[DFT (PBEsol)] low cristobalite (O₂Si): density ρ = 2.224 g/cm3, mean nearest-neighbour distance = 1.620 Å, lattice parameter a = 5.049 Å, closest interatomic contact involving silicon = 1.620 Å [lab value: density 2.26 g/cm³ (cristobalite, X-ray density, phase in fly ash sintered at 1200 C, X-ray diffraction), a = 4.973, c = 6.926 Å (diffraction)]
[SevenNet-l3i5 (machine-learned potential)] AgNi [#166], ε_[0001] = +0.5%, uniaxial: frequency of the lowest Γ-point optical mode (negative values denote imaginary frequencies) = 99.09 cm⁻¹
[DFT (PBE)] CaMnSb2 [I4/mmm], on the lattice of BaMnSb2: mean nearest-neighbour distance = 3.092 Å, average Ca-site bond length (12 nearest neighbors) = 3.735 Å
[CHGNet 0.3.0 (machine-learned potential)] antifluorite Rb2Te [Fm-3m]: GH = 3.14 GPa, E_Hill = 8.47 GPa, elastic tensor component C11 = 15.17 GPa, elastic tensor component C12 = 6.31 GPa, elastic tensor component C44 = 2.49 GPa, ν_VRH = 0.348